Computed values

formula & space group & system & functional & remark & result & experiment \\
\hline
trigonal SnO2 & P3121 & - & HSE06@PBE & - & computed energy band gap 3.28 eV & SnO2 (rutile, P42/mnm): band gap = 3.7 eV (0 K) \\
trigonal Na2SeO & P31m & - & GGA-PBEsol & without LO-TO splitting & top zone-centre optical mode 573 cm^-1 & - \\
orthorhombic NbMo & Cmmm & -1.5% biaxial strain in the (100) plane & GGA-PBE & without LO-TO splitting & top zone-centre optical mode 255 cm^-1 & - \\
ZrN & P63/mmc & on the lattice of NbN & PET-MAD-S 1.6 (machine-learned potential) & - & lowest zone-center optical phonon frequency (negative if imaginary) 212.2 cm^-1 & - \\
trigonal InAl2P2As & P3m1 & +3.38% shear strain between [1-100] and [11-20] & GFN1-xTB (tight binding) & - & E_strained − E_unstrained 2.343 meV per atom; shear stress τ 0.993 GPa & - \\
monoclinic Ir2Co5Ni & C2/m & +1.6% uniaxial strain along [100] & LDA & - & total magnetic moment per atom 0.98 μB per atom & - \\
cubic perovskite SrRuO3 & - & - & GGA-PBE & - & computed energy band gap 0.00 eV & SrRuO3 (Pnma): band gap = 0 eV (a metal, no gap) \\
α-Sn & Fd-3m & - & SevenNet-l3i5 (machine-learned potential) & - & G_H 5.97 GPa; E_VRH 16.66 GPa; second-order elastic constant C11 34.68 GPa; second-order elastic constant C12 22.81 GPa; second-order elastic constant C44 5.99 GPa; ν_VRH 0.396 & C11 = 69 GPa (cubic, single crystal), C12 = 29.3 GPa (gray tin), C44 = 36.2 GPa (gray tin); Sn (I41/amd): Young's modulus = 55 GPa (298 K), Poisson's ratio = 0.33 (293 K, annealed); Sn (β, I41/amd): shear modulus = 18 GPa \\
ScInSe3 & P3m1 & - & LDA & - & directional harmonic mean hole mass ⟨1/m_h*⟩⁻¹ 0.852 m0 & - \\
rhombohedral Sn7C3Ge4 & R3m & - & PET-MAD-S 1.6 (machine-learned potential) & - & G_H 33.97 GPa; E_VRH 87.15 GPa; second-order elastic constant C11 111.6 GPa; second-order elastic constant C12 36.36 GPa; second-order elastic constant C13 41.02 GPa; second-order elastic constant C33 147.4 GPa & - \\
NaSH & R3m & - & PBE+D3(BJ) & - & computed energy band gap 3.34 eV & - \\
rhombohedral ordered Mg0.5Cd0.5Ge0.5Si0.5O3 & R3 & - & GGA-PBEsol & - & average volume per atom 10.1 Å³ per atom & - \\